First-principles data

When orthorhombic Co2Pd3Fe (space group Pmm2) (uniaxial strain ∥ [001]: -1.5%) is calculated with AM05, the volume is 12.7 Å³/atom.

We ran SevenNet-l3i5 (machine-learned potential) on tetragonal Ru5Pt4 (space group I4/mmm) (uniaxial strain ∥ [110]: +1%) and found that its volume is 14.7 Å³/atom.

When orthorhombic CaGa (space group Pnma) is calculated with DFT-r2SCAN, the volume is 26.3 Å³/atom.

When unstrained Pd2Si (P-62m) is measured, the volume is 13.94 Å³/atom (diffraction). When Pd2Si (space group P-62m) (-3% biaxial strain in the (11-20) plane) is calculated with DFT-HSE06, the volume is 13.8 Å³/atom.

We ran DFT-PBEsol on monoclinic CuZnAlSe3 (space group Cm) and found that its volume is 21.8 Å³/atom.

We ran DFT-r2SCAN on cubic Cd3SnTe4 (space group Pm-3m) and found that its volume is 29.0 Å³/atom.

When triclinic GaAlSTeSe (space group P1) ((100)-plane biaxial strain: -1%) is calculated with SevenNet-0+D3(BJ) (machine-learned potential), the volume is 24.8 Å³/atom.

When orthorhombic MnFePtNi (space group Imm2) is calculated with DFT-HSE06 (remark: doubtful: it relaxed to a cell whose proportions differ from the given one's by over 8%), the volume is 14.0 Å³/atom.

When C24H16F4I2N2 (P-1) is measured, the volume is 11.66 Å³/atom (173 K, diffraction). We ran PET-OMat-S+D3(BJ) (machine-learned potential) on triclinic C24H16F4I2N2 (space group P-1) and found that its volume is 11.5 Å³/atom.

When Hf5MoIr4 (space group P4/mmm) is calculated with HISS, the volume is 17.5 Å³/atom.

We ran DFT-r2SCAN on triclinic NaAgI6 (space group P-1) ((001)-plane biaxial strain: -0.75%) and found that its volume is 44.5 Å³/atom.

When monoclinic Ba2UAu2S5 (space group C2/m) is calculated with DFT-r2SCAN (remark: doubtful: the cell isn't fully relaxed), the volume is 25.3 Å³/atom.

When orthorhombic Pb5Sn2Se7 (space group Immm) (Immm ordering, 48% unlike pairs) is calculated with DFT-r2SCAN, the volume is 28.9 Å³/atom.

When InGa6As5Bi2 (space group Imm2) is calculated with PET-MAD-S 1.6 (machine-learned potential), the volume is 26.0 Å³/atom.

We ran MACE-MPA-0 (machine-learned potential) on monoclinic Ge5Se7 (space group C2/m) (remark: doubtful: it relaxed to a cell whose proportions differ from the given one's by over 8%) and found that its volume is 27.4 Å³/atom.

When monoclinic Zr4N3 (space group C2/m) is calculated with BEEF-vdW, the volume is 14.0 Å³/atom.

We ran DFT-HSE06 on tetragonal TaNbSn4 (space group I422) ((110)-plane biaxial strain: +1.5%) and found that its volume is 22.6 Å³/atom.

We ran DFT-r2SCAN on ZnAuAg3 (space group P1) and found that its volume is 16.7 Å³/atom.

We ran PET-OMat-S (machine-learned potential) on rhombohedral Co3Ni2Cu2 (space group R3m) (3 GPa) and found that its volume is 10.9 Å³/atom.

When orthorhombic Hg2Pt2Ga (space group Immm) is calculated with DFT-r2SCAN, the volume is 18.9 Å³/atom.

When tetragonal Ba2PdLi3Ga4 (space group P-4m2) is calculated with PET-OMat-S (machine-learned potential), the volume is 23.7 Å³/atom.

When GeCl3F3Si (space group C2/m) (at 1 GPa) is calculated with rVV10, the volume is 21.2 Å³/atom.

Experiment gives C24H12 (P21/c) a volume of 9.92 Å³/atom (diffraction). When coronene (C24H12) is calculated with HSE06+D3(BJ), the volume is 9.5 Å³/atom.

When tetragonal NbPdAg (space group I4mm) is calculated with DFT-PBEsol, the volume is 16.1 Å³/atom.